Computed values

NbS2IBr (P-1) by r2SCAN+D3(BJ) (remark: without LO-TO splitting) -> ω_max(Γ) 593 1/cm
TiCo2Al3 (P4/mmm) by HSE -> lowest q = 0 optical phonon frequency ν_opt (minus sign if imaginary) 160.3 1/cm
Cd4Hg2Se2TeS3 (C2), at 2 GPa by HSE -> calculated minimum vertical band gap 1.155 eV
ordered CsPbICl1.5Br0.5 (Amm2) by r²SCAN -> V/N 40.3 Å^3/atom
Lu2N (P-3m1) by HSE -> calculated bandgap energy 0.00 eV
ordered Cd0.25Zn0.75S0.5Se0.5 (Amm2) by Stillinger-Weber (force field) -> arithmetic mean of the Voigt and Reuss shear moduli 37.21 GPa, Young's modulus (Voigt–Reuss–Hill average) 96.27 GPa, Poisson's ratio (Voigt–Reuss–Hill average) 0.294, speed of sound (longitudinal, polycrystalline) 5.111 km s⁻¹, S-wave velocity of the polycrystalline material 2.762 km s⁻¹, Debye temperature derived from elastic moduli 324.7 K
chalcopyrite cadmium silicon phosphide by GGA-PBEsol -> lowest q = 0 optical phonon frequency ν_opt (minus sign if imaginary) 64.15 1/cm, direction-averaged lattice contribution to the thermal conductivity at room temperature 12.02 W/m-K, in-plane (⊥ c) lattice thermal conductivity at room temperature 12.40 W/m-K, phonon thermal conductivity along the c-axis at room temperature 11.25 W/m-K, orientation-averaged phonon thermal conductivity at room temperature for isotopically pure material 12.38 W/m-K [observed: thermal conductivity = 13.6 W/(m K) (295 K), thermal conductivity = 13.6 W/(m K) (chalcopyrite, single crystal)]
Ti6NbMo2Ni3 (Cmmm) by BLYP (remark: doubtful: it includes the strain energy of another functional's geometry) -> mixing enthalpy with respect to P4/mmm Ti2NbNi and P4/mmm Ti2MoNi 7.249 meV/atom
HgGa2SnAs4 (I-42m) by HSE -> calculated bandgap energy 0.16 eV
SnSi6C (Pm), -2.25% biaxial strain in the (100) plane by SOGGA -> V/N 17.5 Å^3/atom
Cd3HgS2Te2 (P3m1), -1% uniaxial strain along [0001] by HSE -> calculated minimum vertical band gap 0.275 eV
Zr4PtZn (Cmmm) by PET-OMAD-S (machine-learned potential) -> arithmetic mean of the Voigt and Reuss shear moduli 35.96 GPa, Young's modulus (Voigt–Reuss–Hill average) 97.90 GPa, Poisson's ratio (Voigt–Reuss–Hill average) 0.361, speed of sound (longitudinal, polycrystalline) 4.324 km s⁻¹, S-wave velocity of the polycrystalline material 2.016 km s⁻¹, Debye temperature derived from elastic moduli 250.8 K
Co3PtGeSi3 (R3) by HSE -> calculated bandgap energy 0.00 eV
CoSn2 (cobalt distannide) (Fm-3m), +0.5% biaxial strain in the (001) plane by HSE (remark: without LO-TO splitting) -> ω_max(Γ) 192 1/cm
FeCo2Ga (Fm-3m), +1.6% biaxial strain in the (001) plane by optB86b-vdW -> V/N 11.5 Å^3/atom [observed: unstrained FeCo2Ga (Fm-3m): volume = 11.80 Å³/atom (diffraction)]
RbLi2H3 (Immm) by r2SCAN+D4 -> V/N 13.1 Å^3/atom
NiB (nickel monoboride) (P63/mmc) by r²SCAN -> phonon-limited basal-plane resistivity at room temperature 15.61 uOhm cm, c-axis ρe-ph at room temperature 17.48 uOhm cm, electron-phonon coupling strength λ 0.515, mean free path of electrons at room temperature 4.825 nm [observed: NiB (Cmcm): resistivity = 50 μΩ cm (295 K)]
Na2AgInSe2 (P-6m2), on the lattice of Na2AgAuSe2 by r²SCAN -> calculated bandgap energy 0.00 eV
B1 indium nitride, +1% uniaxial strain along [111], other dimensions held by GFN1-xTB (tight binding) (remark: without LO-TO splitting) -> ω_max(Γ) 252 1/cm [observed: InN (F-43m): highest zone-centre phonon = 457 cm⁻¹ (film, Raman scattering)]
WMo3Te8 (Imm2), +1.5% biaxial strain in the (010) plane by GW (G0W0@r2SCAN) -> calculated bandgap energy 1.05 eV
TaIrCo4 (F-43m) by PET-OMat-S (machine-learned potential) -> K0 196 GPa
AgSnGaF6 (P312) by r²SCAN -> lowest q = 0 optical phonon frequency ν_opt (minus sign if imaginary) -55.54 1/cm, average high-frequency dielectric constant 2.912, isotropically averaged refractive index n(λ → ∞) 1.706, birefringence (ne − no) -0.015
K2AuP (Cmcm) by PET-OMAD-S (machine-learned potential) -> lowest q = 0 optical phonon frequency ν_opt (minus sign if imaginary) 44.84 1/cm
SnPb2CGe2 (I-4m2), +3.6% shear strain between [001] and [110] by r2SCAN+rVV10 -> calculated bandgap energy 0.00 eV
Ti2Mo2CN (Imm2) by GGA-PBEsol -> lowest q = 0 optical phonon frequency ν_opt (minus sign if imaginary) 140.1 1/cm
NaZnCl3 (R-3) by HSE -> calculated bandgap energy 5.57 eV
YTaSb (P4/nmm), on the lattice of YHfSb by r²SCAN -> ρ0 × λ (∥ c) 34.05 10⁻¹⁶ Ω m²
TiRu2Al3 (Pm) by HSE -> ΔEf -0.61 eV/atom
K2NiF4-type Sr2MnO4, +1.2% biaxial strain in the (100) plane by r²SCAN (remark: not the ground state) -> highest spin moment of any atom 2.569 μ_B, strain-induced change in total energy 3.314 meV/atom, mean in-plane normal stress in the tension-positive convention 3.358 GPa [observed: unstrained Sr2MnO4 (K2NiF4 type, I4/mmm): ordered moment = 2.42 μB (for Mn, along c, neutron diffraction)]
CsRbThPbS4 (P2/m) by HSE -> calculated minimum vertical band gap 2.831 eV
zinc-blende CdTe (F-43m) by PET-OMAD-S (machine-learned potential) -> K0 41 GPa [observed: bulk modulus = 42 GPa (zincblende, powder, high-pressure XRD)]
GaAl2N3 (Imm2), at 5 GPa by r²SCAN -> static dielectric constant ε0 8.3